First-principles data

[HSE06 hybrid DFT] YWB4 (Pbam): calculated smallest direct gap = 0.611 eV
[N12-SX] La2STe2 (Cmc21), (100) surface, 9.0 Å film: calculated smallest direct gap = 1.840 eV
[HSE06 hybrid DFT] Br1 Cl2 Rb1 Sr1 (P4/mbm): calculated smallest direct gap = 5.989 eV
[HSE06 hybrid DFT] Al2 As1 In1 P2 (P6₃mc): calculated smallest direct gap = 1.793 eV, directional harmonic mean hole mass ⟨1/m_h*⟩⁻¹ = 0.319 m_e
[DFT (PBEsol)] Cu1 S1 Tl1 (P4/nmm) (remark: doubtful: the gap is so narrow that the bands may be crossed or inverted): calculated smallest direct gap = 0.711 eV
[HISS] Ba1 Hf1 Se3(001) surface (Cmcm), 13.0 Å film: calculated smallest direct gap = 2.027 eV
[HSE06 hybrid DFT] BaSrBiAt (R3m), (11-20) surface, 5.0 Å film: calculated smallest direct gap = 1.473 eV
[LAK] Ge-III(100) surface, 5.9 Å film, hydrogen-capped: calculated smallest direct gap = 1.941 eV
[HSE06 hybrid DFT] Al3 As2 In2 P3 (Imm2): calculated smallest direct gap = 1.983 eV
[r2SCAN meta-GGA] Br1 Cl5 Cs2 Ge1(100) surface (I4mm), 11.0 Å film: calculated smallest direct gap = 2.329 eV
[DFT (PBEsol)] SrI2 (Pbca): calculated smallest direct gap = 3.880 eV
[DFT-LDA] Cd2 Pb1 Se4 Zn1(010) surface (Cm), 4.2 Å film: calculated smallest direct gap = 2.371 eV
[HSE12s] I6 Pb5 S2 (C2/m), sheet, 1 layer: calculated smallest direct gap = 3.014 eV, directional harmonic mean hole mass ⟨1/m_h*⟩⁻¹ = 1.622 m_e; vs measured: bulk I6 Pb5 S2 (C2/m): optical gap 2.0 eV (approximate value, reflection spectra)
[HSE06 hybrid DFT] Cd4 Hg1 S3 Se2(100) surface (Imm2), 8.4 Å film: calculated smallest direct gap = 2.228 eV
[r2SCAN meta-GGA] La1 O4 Y1(010) surface (Cm), 4.0 Å film: calculated smallest direct gap = 3.736 eV
[HISS+SOC] YTaN2O (Pmc21), (010) surface, 18.4 Å film: calculated smallest direct gap = 3.922 eV; vs measured: bulk YTaN2O (alloy, Pnma): band gap 2.1 eV (diffuse reflectance)
[HSE03] Br1 O2 Sr1 Tl1(010) surface (P2₁/m), 4.4 Å film: calculated smallest direct gap = 3.703 eV
[HSE06 hybrid DFT] Br1 K3 O1(101) surface (P4/mbm), 10.6 Å film: calculated smallest direct gap = 1.460 eV
[HSE06+D3(BJ)] Ga4 In2 Se1 Te5 (Cm): calculated smallest direct gap = 1.537 eV, directional harmonic mean hole mass ⟨1/m_h*⟩⁻¹ = 0.381 m_e
[DFT (PBEsol)] Al2 As3 Ga1(101̄0) surface (P6₃mc), 6.9 Å film: calculated smallest direct gap = 1.265 eV
[HSE06 hybrid DFT] As2 In5 N3(112̄0) surface (R3̄m), 5.2 Å film: calculated smallest direct gap = 0.280 eV
[HSE06+D3(BJ)] Ag2 Cl6 Te1 (R3̄), sheet, 1 layer: calculated smallest direct gap = 3.646 eV, directional harmonic mean hole mass ⟨1/m_h*⟩⁻¹ = 2.114 m_e
[HSE06 hybrid DFT] Be1 Si1 Te4 Tl2 (I4̄2m): calculated smallest direct gap = 0.904 eV
[DFT (PBEsol)] Mg2 O4 Si1 (Fddd): calculated smallest direct gap = 4.258 eV; vs measured: Mg2 O4 Si1 (forsterite, Pnma): optical gap 7.5 eV (single crystal, onset of absorption, possibly excitonic, band gap may be higher, optical transmission)
[HISS] Mg1 P2 Zn2 (P3̄m1): calculated smallest direct gap = 2.395 eV
[DFT (PBEsol)] vacancy-ordered double perovskite Rb₂PdBr₆(110) surface, 3.6 Å film: calculated smallest direct gap = 1.198 eV
[optB88-vdW] Cl3 Li2 Tl1, (010) film, about 8 Å thick (on the ordered crystal's own axes), with Rb for the outermost Tl: calculated smallest direct gap = 4.218 eV
[HSE06 hybrid DFT] Br3 Ca1 In1, (010) film, about 14 Å thick, with Ag for the outermost In: calculated smallest direct gap = 3.883 eV
[HSE06 hybrid DFT] YInO3 (Pnma), (001) surface, 5.5 Å film: calculated smallest direct gap = 3.389 eV
[HSE06+D3(BJ)] BiIn3Te6 (P21/m): calculated smallest direct gap = 0.669 eV
[TM] Mo1 S1 Se3 W1 (P2₁/m), sheet, 1 layer: calculated smallest direct gap = 1.680 eV
[optB88-vdW] La2CrO6 (C2/c): calculated smallest direct gap = 2.388 eV; vs measured: band gap 2.39 eV (powder, diffuse reflectance absorption edge)